DFT results

r²SCAN gives KNa2Pb3Mg3In3Se12 (space group P2/m) an ε$_∞$ of 8.02, a lowest optic-mode frequency ω$_{opt}$,min of 41 1/cm, a highest zone-centre vibrational frequency including the LO shift of 260 1/cm, a greatest of the three principal refractive indices of 2.98 and an average transverse effective charge of indium of 3.51 e.
r²SCAN predicts that rhombohedral barium titanate has a magnetization M of 0.0 μB per atom.
r²SCAN predicts that a (211)-oriented surface of WReB (space group Ima2) has a surface energy per unit area of 3.4 J/m².
r²SCAN, for the best-conducting or the mean polarisation gives Ca3Sc2S5 (space group R-3m) (wavelength: 555, thickness: 200) a first plasmon energy E$_p$ (best-conducting or mean polarisation) of 1.80 eV.
Experimentally, Re3B (Cmcm) has a band gap of 0 eV (a metal, no gap). r²SCAN gives Re$_3$B (space group R$\bar{3}$c) a theoretical E$_g$ of 0.0 eV.
r²SCAN gives LiGaAl$_2$O$_5$ (space group Ima2) a ΔH$_f$ of -2.7 eV per atom.
HSE gives InSbTeSe$_2$ (space group R3m) a theoretical E$_g$ of 0.8 eV.
r²SCAN gives a (130)-oriented surface of LaPtGe$_2$ (space group Immm) a surface energy per unit area of 1.0 J/m².
r²SCAN+U gives SrCu$_2$O$_3$ (space group Cmmm) a largest atomic magnetic moment of 0.59 Bohr magnetons, a μ_0M_s of 0.00 T and a min(E$_{non}$-FM) − E$_{FM}$ of -167 meV per magnetic atom.
derived from AMSET without the carriers' screening of phonons (r²SCAN's bands fitted to HSE06's, with spin-orbit coupling), and from the phonons' Boltzmann equation (r²SCAN+rVV10) gives Ag2PdO2 (space group Immm) (temperature: 300) a maximum n-type thermoelectric figure of merit at 300 K using the computed κ$_L$ of 0.02.
r²SCAN+rVV10 gives BeHfSe$_2$ (space group P6$_3$mc) a calculated density of 7.88 g/cc, a ΔE vs. competing phases of 218 meV/atom and a cohesive energy (E$_{coh}$) of 4.97 eV per atom.
r²SCAN+rVV10 gives BaHg (space group Pm$\bar{3}$m) a lowest plasma energy E$_p$ over electric-field directions of 5.13 eV, an intermediate-to-maximum principal plasma frequency ratio of 1, a planar-surface α$_s$ of 33 % and a visible light transmittance of a film 10 nm thick of 36 %.
r²SCAN gives Dy$_2$Ni$_2$Sn (space group P4/mbm) a ħω_p (r²SCAN) of 4.13 eV, a 300 K resistivity of 8-nm-wide square nanowires calculated with the r²SCAN functional of 23.4 μΩ cm, an electrical resistivity due to phonon scattering at 77 K, calculated with Ziman's formula and the r2SCAN functional of 5.44 μΩ cm, a Drude scattering time τ at 300 K of 10.4 fs, a r2SCAN phonon-limited TCR at 300 K of 0.347 % per K and a r2SCAN electrical resistivity anisotropy ratio (max/min) of 2.09.
HSE predicts that MgInGaSnP$_4$ (space group I$\bar{4}$) has a mean atomic volume of 24 Å³/atom.
Boltzmann equation in PET-MAD, on a structure that the potential relaxed and DFT didn't predicts that ReAlGe (space group I4mm) (temperature: 300) has a mean lattice thermal conductivity κ$_L$ at 300 K (BTE, machine learning potential) of 20.53 W/(m·K), a lattice thermal conductivity along the most conductive direction at 300 K from the Boltzmann transport equation with a machine-learned potential of 20.65 W/(m·K), a lowest directional lattice thermal conductivity at 300 K from the Boltzmann transport equation with a machine-learning interatomic potential of 20.29 W/(m·K), a max/min LTC anisotropy at 300 K (MLIP-BTE) of 1.02, a κ$_L$,avg (300 K, isotopically pure, BTE, MLIP) of 21.11 W/(m·K) and a MLIP-BTE average phonon linewidth normalized by frequency at 300 K of 0.65 %.
r²SCAN gives Pd$_3$B$_2$ (space group R$\bar{3}$c) a mean atomic volume of 12 Å³/atom.
r²SCAN with the coupling to phonons predicts that Zr3Zn (space group Pm-3n) (spin-orbit: if heavy) has a r2SCAN electronic specific heat coefficient γ, including any spin-orbit correction of 19.55 mJ/(mol K²).
HSE06+D3 predicts that MgSb2I2 (space group R-3m) has a theoretical E$_g$ of 1.5 eV.
HSE predicts that K$_3$CuSn$_2$Si$_2$ (space group Pmmn) has a theoretical minimum direct band gap of 1.25 eV, a calculated density of 3.10 g/cc and a ΔE vs. competing phases of 52 meV/atom.
r²SCAN predicts that PdIn$_2$GeS$_4$ (space group P1) has a mean atomic volume of 22 Å³/atom.
HSE predicts that scandium niobate (ScNbO$_4$) (space group I4$_1$md) has a mean atomic volume of 12 Å³/atom.
r²SCAN predicts that ScTiAl$_6$ (space group Fm$\bar{3}$m) has an incompressibility of 104 GPa.
r²SCAN gives the (001) surface of LaRhC (space group P42/mmc) a workfunction of 1.5 eV.
r²SCAN predicts that Li$_2$NbMoO$_6$ (space group R3) has a calculated density of 4.78 g/cc, a ΔE vs. competing phases of 66 meV/atom, a cohesive energy (E$_{coh}$) of 5.69 eV per atom and a density of states at the Fermi level of 0.23 per eV per atom.